Computed values

Formula	Symmetry	Case	Method	Remark	Result	experiment
chalcopyrite BeSiN₂	-	temperature: 300	Boltzmann equation in r2SCAN	-	average lattice thermal conductivity at 300 K (r2SCAN) 179.2 W m-1 K-1; κ_lat along the lowest-conductivity axis (T = 300 K, BTE, r²SCAN) 166.44 W m-1 K-1; lattice thermal conductivity anisotropy ratio κ_max/κ_min at 300 K (BTE, r2SCAN) 1.23; mean fractional phonon linewidth at T = 300 K from r²SCAN Boltzmann transport calculations 0.14 %; coherence fraction κC/(κP + κC) at 300 K from r2SCAN BTE calculations 0.35 %	-
O3-LiCoO₂	-	temperature: 300	Boltzmann equation in r2SCAN	-	average lattice thermal conductivity at 300 K (r2SCAN) 29.7 W m-1 K-1; κ_lat along the lowest-conductivity axis (T = 300 K, BTE, r²SCAN) 8.28 W m-1 K-1; lattice thermal conductivity anisotropy ratio κ_max/κ_min at 300 K (BTE, r2SCAN) 4.87; mean fractional phonon linewidth at T = 300 K from r²SCAN Boltzmann transport calculations 1.40 %; coherence fraction κC/(κP + κC) at 300 K from r2SCAN BTE calculations 1.00 %	thermal conductivity 4 W/(m K) (polycrystal, 280 K, steady-state)
AcHO	F-43m	temperature: 300	Boltzmann equation in r2SCAN	-	average lattice thermal conductivity at 300 K (r2SCAN) 22.6 W m-1 K-1; κ_lat along the lowest-conductivity axis (T = 300 K, BTE, r²SCAN) 22.64 W m-1 K-1; lattice thermal conductivity anisotropy ratio κ_max/κ_min at 300 K (BTE, r2SCAN) 1.00; mean fractional phonon linewidth at T = 300 K from r²SCAN Boltzmann transport calculations 2.09 %; coherence fraction κC/(κP + κC) at 300 K from r2SCAN BTE calculations 0.48 %	-
Rb₂ZnSiTe₄	#121	temperature: 300	Boltzmann equation in r2SCAN	-	average lattice thermal conductivity at 300 K (r2SCAN) 1.03 W m-1 K-1; κ_lat along the lowest-conductivity axis (T = 300 K, BTE, r²SCAN) 0.64 W m-1 K-1; lattice thermal conductivity anisotropy ratio κ_max/κ_min at 300 K (BTE, r2SCAN) 2.81; mean fractional phonon linewidth at T = 300 K from r²SCAN Boltzmann transport calculations 2.46 %; coherence fraction κC/(κP + κC) at 300 K from r2SCAN BTE calculations 8.12 %	-
Pt₂In₂O₇	#227	temperature: 300	Boltzmann equation in r2SCAN	-	average lattice thermal conductivity at 300 K (r2SCAN) 15.2 W m-1 K-1; κ_lat along the lowest-conductivity axis (T = 300 K, BTE, r²SCAN) 15.23 W m-1 K-1; lattice thermal conductivity anisotropy ratio κ_max/κ_min at 300 K (BTE, r2SCAN) 1.00; mean fractional phonon linewidth at T = 300 K from r²SCAN Boltzmann transport calculations 1.20 %; coherence fraction κC/(κP + κC) at 300 K from r2SCAN BTE calculations 3.00 %	-
half-Heusler ZrCoSb	#216	temperature: 300	Boltzmann equation in r2SCAN	-	average lattice thermal conductivity at 300 K (r2SCAN) 26.3 W m-1 K-1; κ_lat along the lowest-conductivity axis (T = 300 K, BTE, r²SCAN) 26.31 W m-1 K-1; lattice thermal conductivity anisotropy ratio κ_max/κ_min at 300 K (BTE, r2SCAN) 1.00; mean fractional phonon linewidth at T = 300 K from r²SCAN Boltzmann transport calculations 0.43 %; coherence fraction κC/(κP + κC) at 300 K from r2SCAN BTE calculations 0.48 %	thermal conductivity 12.6 W/(m K) (half-Heusler, polycrystal, 323 K, lattice part)
CaTa2O4	Pbcm	temperature: 300	Boltzmann equation in r2SCAN	-	average lattice thermal conductivity at 300 K (r2SCAN) 34.8 W m-1 K-1; κ_lat along the lowest-conductivity axis (T = 300 K, BTE, r²SCAN) 11.03 W m-1 K-1; lattice thermal conductivity anisotropy ratio κ_max/κ_min at 300 K (BTE, r2SCAN) 4.27; mean fractional phonon linewidth at T = 300 K from r²SCAN Boltzmann transport calculations 0.55 %; coherence fraction κC/(κP + κC) at 300 K from r2SCAN BTE calculations 0.75 %	-
ThAsH	#187	temperature: 300	Boltzmann equation in r2SCAN	-	average lattice thermal conductivity at 300 K (r2SCAN) 24.7 W m-1 K-1; κ_lat along the lowest-conductivity axis (T = 300 K, BTE, r²SCAN) 21.69 W m-1 K-1; lattice thermal conductivity anisotropy ratio κ_max/κ_min at 300 K (BTE, r2SCAN) 1.21; mean fractional phonon linewidth at T = 300 K from r²SCAN Boltzmann transport calculations 0.35 %; coherence fraction κC/(κP + κC) at 300 K from r2SCAN BTE calculations 0.04 %	-
PdF2-type NiF₂	#205	temperature: 300	Boltzmann equation in r2SCAN	without scattering by spins	average lattice thermal conductivity at 300 K (r2SCAN) 12.81 W m-1 K-1; κ_lat along the lowest-conductivity axis (T = 300 K, BTE, r²SCAN) 12.81 W m-1 K-1; lattice thermal conductivity anisotropy ratio κ_max/κ_min at 300 K (BTE, r2SCAN) 1.00	-
CdAl₂GeP₄	#121	temperature: 300	Boltzmann equation in r2SCAN	-	average lattice thermal conductivity at 300 K (r2SCAN) 20.7 W m-1 K-1; κ_lat along the lowest-conductivity axis (T = 300 K, BTE, r²SCAN) 18.67 W m-1 K-1; lattice thermal conductivity anisotropy ratio κ_max/κ_min at 300 K (BTE, r2SCAN) 1.16; mean fractional phonon linewidth at T = 300 K from r²SCAN Boltzmann transport calculations 0.55 %; coherence fraction κC/(κP + κC) at 300 K from r2SCAN BTE calculations 0.42 %	-
K₄Zn₇Sn₆Sb₁₀	#161	temperature: 300	Boltzmann equation in r2SCAN	-	average lattice thermal conductivity at 300 K (r2SCAN) 0.47 W m-1 K-1; κ_lat along the lowest-conductivity axis (T = 300 K, BTE, r²SCAN) 0.47 W m-1 K-1; lattice thermal conductivity anisotropy ratio κ_max/κ_min at 300 K (BTE, r2SCAN) 1.01; mean fractional phonon linewidth at T = 300 K from r²SCAN Boltzmann transport calculations 6.40 %; coherence fraction κC/(κP + κC) at 300 K from r2SCAN BTE calculations 31.00 %	-
Sc₃In₅O₁₂	#148	temperature: 300	Boltzmann equation in r2SCAN	-	average lattice thermal conductivity at 300 K (r2SCAN) 8.7 W m-1 K-1; κ_lat along the lowest-conductivity axis (T = 300 K, BTE, r²SCAN) 8.63 W m-1 K-1; lattice thermal conductivity anisotropy ratio κ_max/κ_min at 300 K (BTE, r2SCAN) 1.02; mean fractional phonon linewidth at T = 300 K from r²SCAN Boltzmann transport calculations 1.58 %; coherence fraction κC/(κP + κC) at 300 K from r2SCAN BTE calculations 7.61 %	-
alpha-Si₃N₄	-	temperature: 300	Boltzmann equation in r2SCAN	-	average lattice thermal conductivity at 300 K (r2SCAN) 148.2 W m-1 K-1; κ_lat along the lowest-conductivity axis (T = 300 K, BTE, r²SCAN) 132.75 W m-1 K-1; lattice thermal conductivity anisotropy ratio κ_max/κ_min at 300 K (BTE, r2SCAN) 1.35; mean fractional phonon linewidth at T = 300 K from r²SCAN Boltzmann transport calculations 0.18 %; coherence fraction κC/(κP + κC) at 300 K from r2SCAN BTE calculations 0.37 %	thermal conductivity 59 W/(m K) (300 K)
Sc₂Sn₃TeO₁₂	#65	temperature: 300	Boltzmann equation in r2SCAN	-	average lattice thermal conductivity at 300 K (r2SCAN) 22.5 W m-1 K-1; κ_lat along the lowest-conductivity axis (T = 300 K, BTE, r²SCAN) 17.82 W m-1 K-1; lattice thermal conductivity anisotropy ratio κ_max/κ_min at 300 K (BTE, r2SCAN) 1.48; mean fractional phonon linewidth at T = 300 K from r²SCAN Boltzmann transport calculations 0.97 %; coherence fraction κC/(κP + κC) at 300 K from r2SCAN BTE calculations 1.77 %	-
ScSbO₄	#13	temperature: 300	Boltzmann equation in r2SCAN	-	average lattice thermal conductivity at 300 K (r2SCAN) 15.9 W m-1 K-1; κ_lat along the lowest-conductivity axis (T = 300 K, BTE, r²SCAN) 14.57 W m-1 K-1; lattice thermal conductivity anisotropy ratio κ_max/κ_min at 300 K (BTE, r2SCAN) 1.24; mean fractional phonon linewidth at T = 300 K from r²SCAN Boltzmann transport calculations 1.01 %; coherence fraction κC/(κP + κC) at 300 K from r2SCAN BTE calculations 2.07 %	-
chalcopyrite ZnSiAs₂	-	temperature: 300	Boltzmann equation in r2SCAN	-	average lattice thermal conductivity at 300 K (r2SCAN) 22.0 W m-1 K-1; κ_lat along the lowest-conductivity axis (T = 300 K, BTE, r²SCAN) 20.97 W m-1 K-1; lattice thermal conductivity anisotropy ratio κ_max/κ_min at 300 K (BTE, r2SCAN) 1.08; mean fractional phonon linewidth at T = 300 K from r²SCAN Boltzmann transport calculations 0.46 %; coherence fraction κC/(κP + κC) at 300 K from r2SCAN BTE calculations 0.72 %	thermal conductivity 0.14 W/(cm K), or 14 W/(m K) (300 K)